Sr$_{2}$AlAsO$_{6}$ (No. 225), +1% uniaxial strain parallel to [111]
functional: GGA-PBEsol
remark: without LO-TO splitting
highest phonon wavenumber at q = 0 (without LO–TO splitting): 781 cm-1

SnTaNbO$_{6}$ (No. 8), under biaxial strain of +1% in the (001) plane
functional: GGA-PBEsol
remark: without LO-TO splitting
highest phonon wavenumber at q = 0 (without LO–TO splitting): 805 cm-1

InSn (No. 123)
functional: MACE-MPA-0 (machine-learned potential)
remark: doubtful: it relaxed to a cell whose proportions differ from the given one's by over 8%; without LO-TO splitting
highest phonon wavenumber at q = 0 (without LO–TO splitting): 101 cm-1

Hg$_{2}$ZnSSe$_{2}$ (No. 44), in the Cd$_{2}$ZnSSe$_{2}$ lattice
functional: GGA-PBEsol
remark: without LO-TO splitting
highest phonon wavenumber at q = 0 (without LO–TO splitting): 268 cm-1

GeS (P3m1), -1% biaxial strain in the (0001) plane
functional: r²SCAN+rVV10
remark: without LO-TO splitting
highest phonon wavenumber at q = 0 (without LO–TO splitting): 384 cm-1

Hf4Co (I4/m), at 6 GPa
functional: SevenNet-0 (machine-learned potential)
remark: without LO-TO splitting
highest phonon wavenumber at q = 0 (without LO–TO splitting): 131 cm-1

Rb2ScGaBr6 (R-3)
functional: vdW-DF3-opt1
remark: without LO-TO splitting
highest phonon wavenumber at q = 0 (without LO–TO splitting): 230 cm-1

In3AlS6 (R3)
functional: r²SCAN
remark: without LO-TO splitting
highest phonon wavenumber at q = 0 (without LO–TO splitting): 356 cm-1

InGa$_{2}$P$_{3}$ (No. 119), under 4 GPa
functional: PET-MAD-S 1.6 (machine-learned potential)
remark: without LO-TO splitting
highest phonon wavenumber at q = 0 (without LO–TO splitting): 382 cm-1

Sc$_{2}$O (No. 129)
functional: r²SCAN
remark: without LO-TO splitting
highest phonon wavenumber at q = 0 (without LO–TO splitting): 407 cm-1

HfNb$_{5}$ (No. 65), in the TaNb$_{5}$ lattice
functional: GGA-PBEsol
remark: without LO-TO splitting
highest phonon wavenumber at q = 0 (without LO–TO splitting): 193 cm-1

aluminum monoselenide (No. 166), in the AlTe lattice
functional: HSE06+D3(BJ)
remark: without LO-TO splitting
highest phonon wavenumber at q = 0 (without LO–TO splitting): 440 cm-1

AgAlO2 (P63/mmc), +1.5% biaxial strain in the (11-20) plane, other dimensions held
functional: r²SCAN
remark: without LO-TO splitting
highest phonon wavenumber at q = 0 (without LO–TO splitting): 781 cm-1
measured: unstrained AgAlO2 (3-layer polytype, R-3m): highest zone-centre phonon 711 cm⁻¹ (powder, Raman)

PdAu$_{2}$Sn$_{4}$ (No. 166), uniaxial strain ∥ [0001]: +3%, transverse dimensions constant
functional: GGA-PBEsol
remark: without LO-TO splitting
highest phonon wavenumber at q = 0 (without LO–TO splitting): 160 cm-1

RbTaF3 (Pm-3m), -0.75% biaxial strain in the (001) plane
functional: HSE
remark: without LO-TO splitting
highest phonon wavenumber at q = 0 (without LO–TO splitting): 444 cm-1

Pb$_{2}$Si$_{3}$C$_{4}$Ge (No. 119), in the Sn$_{2}$Si$_{3}$C$_{4}$Ge lattice
functional: MACE-MPA-0 (machine-learned potential)
remark: without LO-TO splitting
highest phonon wavenumber at q = 0 (without LO–TO splitting): 697 cm-1